Simulation summary

We ran DFT (r2SCAN) on intermetallic NiPt3Zn4 in I4/mmm and found that its ΔE_f is -0.5 eV atom⁻¹. We ran TASK on ScAlGeO5 in Pbam and found that its calculated E_g,dir^TASK − E_g,fund^TASK is 0.00 eV. When scandium aluminum selenide (ScAl2Se4) in P-3m1 is calculated with r2SCAN+rVV10, the ΔE_f is -1.2 eV atom⁻¹. We ran DFT (r2SCAN) on Mg3WO6 in R3 and found that its density is 5.60 g/cc and its atomization energy per atom is 5.77 eV atom⁻¹. When CaIr2C in P4/mmm is calculated with DFT (r2SCAN), the atomic volume is 18 Å³ per atom. When potassium antimonide (KSb) in P2_1/c is calculated with r2SCAN+rVV10, the ΔE_f is -0.6 eV atom⁻¹. As measured, it has a formation enthalpy of -83 kJ/mol (298 K, thermochemical tables). When the (0001) surface plane of alpha-Mg is calculated with r2SCAN+rVV10, the work function Φ is 3.9 eV. In the lab, the (0001) surface of Mg (P63/mmc) shows a work function of 3.86 eV (hcp, (0001) face). We ran r2SCAN+rVV10 on barium magnesium hydride (Ba2MgH6) in R-3m and found that its atomic volume is 14 Å³ per atom. We ran RPBE on the (0001) surface plane of InSb2Te4 in R-3m and found that its *CO adsorption energy ΔE from RPBE is -0.01 eV. We ran DFT (r2SCAN) on tin tantalum oxide (SnTa2O6) in P2_1/m and found that its net magnetic moment μ is 0.0 μB per atom. When MgZnGeO4 in P4_122 is calculated with hybrid DFT (HSE06), the ΔE_f is -2.1 eV atom⁻¹. We ran r2SCAN+rVV10 on lanthanum nickel chloride (La2NiCl4) in I4/m (NM calculation) and found that its density is 4.14 g/cc, its atomization energy per atom is 4.62 eV atom⁻¹ and its N(E_F) is 0.063 per eV per atom. We ran DFT (r2SCAN) on LuV31C31H in C2/m and found that its shear modulus μ is 206 GPa and its modulus of elasticity is 501 GPa. When ScZrCdB3 in P-3m1 is calculated with DFT (r2SCAN), the B_0 is 134 GPa. We ran DFT (r2SCAN) on intermetallic Nb4RuPt3 in I4/mmm and found that its density is 13.70 g/cc, its E_hull (compound itself excluded from the hull) is 28 meV atom⁻¹, its atomization energy per atom is 6.71 eV atom⁻¹ and its N(E_F) is 0.73 per eV per atom. We ran DFT (r2SCAN) on CuAlZrSiN4 in Pc and found that its atomic volume is 11 Å³ per atom. When intermetallic LiScNiSn in F-43m (elements: metals) is calculated with DFT (r2SCAN), the lowest energy change on exchanging the positions of two dissimilar atoms is 1.60 eV. We ran DFT (PBEsol) on intermetallic Ti3CuAu2 in Pmma and found that its ΔE_f is -0.3 eV atom⁻¹. We ran DFT (r2SCAN) on the (001) surface of TiTa2Si6 in C222 (remark: on the TaSi2 side of (001), next to Si and Ta) and found that its r2SCAN dissociative adsorption energy of H2 (adjacent fragments) is -0.60 eV. When Er2TeSe2 in Immm is calculated with r2SCAN+rVV10, the ΔE_f is -2.0 eV atom⁻¹. When Al4HfCSe6 in F-43m is calculated with DFT (r2SCAN), the ΔE_f is -0.9 eV atom⁻¹. We ran DFT (r2SCAN) on a dilute Cu solute in Ti2NbWC4 in I-4m2 and found that its enthalpy of solution of Cu is 2.23 eV, its solution energy of Cu at the solubility limit is 2.23 eV, its ΔV_rel(Cu) is 9.0 Å^3 and its heat of solution at saturation minus that from the element is 0.00 eV. We ran DFT (r2SCAN) on the (121) surface plane of intermetallic Tm3Pt3Ga8 in Immm and found that its surface formation energy is 1.4 J m-2. We ran r2SCAN+rVV10 on intermetallic Sc2W7 in I4/mmm (NM calculation) and found that its atomic volume is 17 Å³ per atom.